First-principles data

Crystal; Space group; Case; Functional; Remark; Result; lab value
Ca2H3PO6; P-62m; -; r2SCAN+D3(BJ)-ATM; -; "lowest optical phonon at the zone centre (negative if imaginary) 92.99 cm⁻¹; mean electronic relative permittivity 3.005; long-wavelength refractive index (mean over directions) 1.733; birefringence (extraordinary less ordinary index) -0.008"; -
Sc3C2I; P-3m1; -; SevenNet-0 (machine-learned potential); -; lowest optical phonon at the zone centre (negative if imaginary) 68.00 cm⁻¹; -
barium tantalum ruthenium oxide Ba2TaRuO6; P4/mmm; -; MACE-MPA-0 (machine-learned potential); -; lowest optical phonon at the zone centre (negative if imaginary) 87.10 cm⁻¹; -
Sb2SeTe2; -; 2D form; PBEsol; -; lowest optical phonon at the zone centre (negative if imaginary) 50.53 cm⁻¹; -
C; -; 2D form; PET-MAD-S 1.6 (machine-learned potential); -; lowest optical phonon at the zone centre (negative if imaginary) 811.2 cm⁻¹; -
barium titanium oxide BaTiO3; Amm2; +1.2% isotropic strain within the (001) plane; PBEsol; -; "lowest optical phonon at the zone centre (negative if imaginary) -167.0 cm⁻¹; mean electronic relative permittivity 5.979; long-wavelength refractive index (mean over directions) 2.445"; "unstrained BaTiO3 (orthorhombic, Amm2): refractive index = 2.395 (at 589 nm, least principal value); unstrained BaTiO3 (tetragonal perovskite, P4mm): electronic permittivity = 5.3 (single crystal, ellipsometry)"
cadmium mercury telluride CdHgTe2; P-4m2; (100) plane strained biaxially by +2%, remaining dimensions unchanged; Stillinger-Weber (force field); -; lowest optical phonon at the zone centre (negative if imaginary) 63.17 cm⁻¹; -
CsHg4As3; P4/mmm; -; revPBE; -; lowest optical phonon at the zone centre (negative if imaginary) 18.63 cm⁻¹; -
lanthanum copper hafnium oxide LaCuHf2O6; P4/mmm; -; PBE; -; lowest optical phonon at the zone centre (negative if imaginary) -137.0 cm⁻¹; -
CuAu-ordered Ga2PAs; -; -; PBEsol; -; lowest optical phonon at the zone centre (negative if imaginary) 85.13 cm⁻¹; -
Au-Ag compound AuAg2; P-3m1; -; EAM (force field); -; lowest optical phonon at the zone centre (negative if imaginary) 53.66 cm⁻¹; -
ScSbSe2Te; -; 2D form; PBEsol; -; lowest optical phonon at the zone centre (negative if imaginary) 59.99 cm⁻¹; -
2H-AlN; -; -; PBE+D3(BJ); -; lowest optical phonon at the zone centre (negative if imaginary) 235.0 cm⁻¹; -
PbSn; R-3m; +3% biaxial strain in the (10-10) plane, other dimensions held; LDA; -; lowest optical phonon at the zone centre (negative if imaginary) 29.18 cm⁻¹; -
wurtzite InAs; P63mc; -0.5% isotropic strain within the (11-20) plane; LDA; -; lowest optical phonon at the zone centre (negative if imaginary) 37.82 cm⁻¹; -
GaAlP2; R3m; -; PBE; -; lowest optical phonon at the zone centre (negative if imaginary) 95.40 cm⁻¹; -
hafnium zirconium vanadium oxide HfZr2VO8; P-4m2; -; PET-OMat-S (machine-learned potential); -; lowest optical phonon at the zone centre (negative if imaginary) -104.5 cm⁻¹; -
MgSn5As4; P-42m; -; PET-OMAD-S (machine-learned potential); -; lowest optical phonon at the zone centre (negative if imaginary) -30.95 cm⁻¹; -
Cd6Se5Te; Cm; -; MACE-MPA-0 (machine-learned potential); -; lowest optical phonon at the zone centre (negative if imaginary) 28.61 cm⁻¹; -
hexagonal ReB2; P63/mmc; -; r2SCAN; -; lowest optical phonon at the zone centre (negative if imaginary) 153.1 cm⁻¹; -
hcp Pt; -; +4.5% isotropic strain within the (0001) plane; EAM (force field); -; lowest optical phonon at the zone centre (negative if imaginary) 65.87 cm⁻¹; -
tin silicide SnSi9; I-4; -; PET-OMat-S (machine-learned potential); -; lowest optical phonon at the zone centre (negative if imaginary) 124.5 cm⁻¹; -
GaAlAsSb; P3m1; -; LDA; -; lowest optical phonon at the zone centre (negative if imaginary) 50.79 cm⁻¹; -
B3P2As; Cmc21; -; PBEsol; -; lowest optical phonon at the zone centre (negative if imaginary) 134.3 cm⁻¹; -
SiGe; R3m; +1.6% isotropic strain within the (0001) plane; PBEsol; -; lowest optical phonon at the zone centre (negative if imaginary) 86.43 cm⁻¹; -
Mg2STe; P3m1; +1.2% biaxial strain in the (11-20) plane; PET-OMAD-S (machine-learned potential); -; lowest optical phonon at the zone centre (negative if imaginary) 54.16 cm⁻¹; -
wurtzite ZnO; P63mc; under 8 GPa; PBEsol; -; lowest optical phonon at the zone centre (negative if imaginary) 80.76 cm⁻¹; -
AuB3O6; C2; -; PBE; -; lowest optical phonon at the zone centre (negative if imaginary) 127.3 cm⁻¹; -
Ru2CoNiGe4; R-3m; -; SevenNet-0 (machine-learned potential); doubtful: it relaxed to a cell whose proportions differ from the given one's by over 8%; lowest optical phonon at the zone centre (negative if imaginary) -87.23 cm⁻¹; -
rutile SnO2; -; +1% isotropic strain within the (001) plane; PBEsol; -; lowest optical phonon at the zone centre (negative if imaginary) 111.3 cm⁻¹; -
Cu2ZnGeTe4; I-42m; -1.5% [001] uniaxial strain; PBEsol; -; lowest optical phonon at the zone centre (negative if imaginary) 50.40 cm⁻¹; -
Hg5Se4Te; I-4m2; +1% [001] uniaxial strain; PBEsol; -; lowest optical phonon at the zone centre (negative if imaginary) 15.24 cm⁻¹; -